* cubic IrPTe (P2_13): HSE calculated E_gap 1.5 eV
* monoclinic Y2ZnSnN4 (Pm): HSE calculated E_gap 1.1 eV
* monoclinic ScHOSe (P2_1/m): HSE calculated E_gap 2.3 eV
* Mo2GaC (R3m), (11-20) surface, 4.5 Å film: HSE12 calculated E_gap 0.0 eV [measured: bulk Mo2GaC (P63/mmc): band gap = 0 eV (a metal, no gap)]
* tetragonal BaRh2Zn2 (1 0 0) (I4/mmm), 6.7 Å thick film: HSE calculated E_gap 0.0 eV
* InVSe2 (P-6m2), (11-20) surface, 6.6 Å film: r²SCAN calculated E_gap 0.0 eV
* cubic Nb4CoIr3Pb4 (P-43m): HSE calculated E_gap 1.5 eV
* tetragonal Zr3Ir (I-42m): HISS calculated E_gap 0.0 eV [measured: band gap = 0 eV (a metal, no gap)]
* RbK5AsBi (P-6m2): SCAN+rVV10 calculated E_gap 0.2 eV
* monoclinic Hg3ZrSe2Br6 (P2_1/c): HSEsol calculated E_gap 3.0 eV
* MgAg2SiTe4 (I-42m): r²SCAN calculated E_gap 1.0 eV
* rhombohedral SrPuO4 (R-3m): HSE (remark: doubtful) calculated E_gap 0.0 eV
* RuIr4Co3 (P4/mmm), (110) surface, 5.6 Å film: r²SCAN (remark: doubtful) calculated E_gap 0.0 eV
* Ag4Sn2Se5 (R-3m): HISS calculated E_gap 0.0 eV
* orthorhombic Mo2C (1 1 0) (Pnnm), 10.4 Å thick film: N12 calculated E_gap 0.0 eV [measured: bulk Mo2C (phase not stated): band gap = 0 eV (a metal, no gap)]
* TlAg3Al2F10 (Pmm2): HSE calculated E_gap 4.0 eV
* Li2SiO3 (Cmc21), (110) surface, 14.0 Å film: GGA-PBEsol calculated E_gap 4.4 eV
* tetragonal Zn2InAl2 (1 0 0) (I4/mmm), 4.0 Å thick film: r²SCAN calculated E_gap 0.0 eV
* tetragonal CsSnBr3: HSE calculated E_gap 1.2 eV
* orthorhombic In2Al2GaP4As (Imm2): LMBJ calculated E_gap 2.0 eV
* orthorhombic BaNiGe (1 0 0) (Pnma), 11.7 Å thick film: LDA calculated E_gap 0.0 eV
* tetragonal LaZr2Ga2 (1 0 0) (I4/mmm), 6.4 Å thick film: HSE calculated E_gap 0.0 eV
* rhombohedral LaPtPdIn (R3m): HSE calculated E_gap 0.0 eV
* monoclinic Hf2CoAu (0 1 0) (P2_1/m), 6.2 Å thick film: rMS-RPBEl calculated E_gap 0.0 eV
* Mn2AsSb (P-6m2), (11-20) surface, 3.7 Å film: HSE calculated E_gap 0.0 eV
* SrAu2Al2 (P4/nmm), (100) surface, 4.4 Å film: HSE calculated E_gap 0.0 eV
* ZrSnO4 (I-4m2), (100) surface, 4.0 Å film: HSE calculated E_gap 4.5 eV
* ordered Mg0.2Cd0.8Se, (010) film, ~9 Å thick ({110} of the parent cubic lattice), outermost Se replaced by Te: HISS calculated E_gap 2.5 eV
* Ag5Au3 (Pmm2): r²SCAN calculated E_gap 0.0 eV
* tetragonal WCo8 (0 0 1) (I4/mmm), 3.5 Å thick film: HSEsol calculated E_gap 0.0 eV
* MgSc5N6 (C2/m), (010) surface, 4.7 Å film: r²SCAN calculated E_gap 0.0 eV
* orthorhombic CaPtAl4 (Cmcm): HSE calculated E_gap 0.0 eV